Calculated properties

crystal	symmetry	case	method	remark	result	experiment
Hf₃Rh₄Ni	P4/mmm	-	PBEsol	doubtful: the average over energy may be far from the value at the Fermi level itself, and can even change the other way	mean density of states in a window of roughly ±0.2 eV centred on EF 0.414 states/eV per atom	-
ordered Mg₀.₅Zn₀.₅S	Pmc2₁	-1.2% [010] uniaxial strain	PBEsol	-	mh* (harmonic average over directions) 0.643 m_e; energy relative to the unstrained structure 0.664 meV atom⁻¹; σ_uniaxial (tensile > 0) -0.804 GPa	-
Pt₆AgAu	P4/mmm	biaxially strained by -1.5% in the (001) plane	r2SCAN	-	unit-cell edge length a 3.927 angstrom; cell parameter along the c axis 8.092 angstrom; mass per unit volume 19.64 g cm⁻³; average nearest-neighbor distance ⟨dNN⟩ 2.777 angstrom; shortest Pt–X distance (X in the first shell) 2.777 angstrom; longest Pt bond length in the first coordination shell 2.829 angstrom	-
rutile tin dioxide	P4₂/mnm	-	HISS	-	volume 11.8 Å³/atom	volume = 11.92 Å³/atom (diffraction)
Cr₃Rh₄	I4/mmm	biaxially strained by -3% in the (001) plane	PET-OMat-S (machine-learned potential)	-	energy relative to the unstrained structure 28.08 meV atom⁻¹; average in-plane stress (tensile positive) -12.31 GPa	-
B20 PtAl	P213	-1.6% uniaxial strain along [001]	PBEsol	-	mean density of states in a window of roughly ±0.2 eV centred on EF 0.200 states/eV per atom; energy relative to the unstrained structure 2.806 meV atom⁻¹; σ_uniaxial (tensile > 0) -3.820 GPa	-
La₃Cu₄Sn₄	I-43m	-	HSE06	-	calculated Eg 0.00 eV	-
BaMgZnGa₂	C2	-	PBEsol	-	mean density of states in a window of roughly ±0.4 eV centred on EF 0.464 states/eV per atom; total energy with respect to the I-4m2-ordered phase -7.284 meV atom⁻¹	-
Ca₃Ta₂O₃S₄	P6₃	-	SevenNet-0 (machine-learned potential)	-	elastic constant C44 21.70 GPa; Hill-averaged Poisson ratio 0.330; polycrystalline P-wave velocity 4.099 km s⁻¹; transverse elastic wave velocity in the polycrystal 2.063 km s⁻¹; elastic-constant Debye temperature TD 257.9 K	-
Sc3Zn2In	P4/mmm	-	r2SCAN	-	mean density of states in a window of roughly ±0.2 eV centred on EF 0.674 states/eV per atom	-
CoGaAl	P4₂/mmc	-	r2SCAN	-	bulk elastic modulus 136 GPa	-
O1-nickel dioxide	-	+3% [0001] uniaxial strain, lateral dimensions fixed	HSE06+D3	-	average nearest-neighbor distance ⟨dNN⟩ 1.847 angstrom; shortest O–X distance (X in the first shell) 1.847 angstrom; longest O bond length in the first coordination shell 1.847 angstrom	-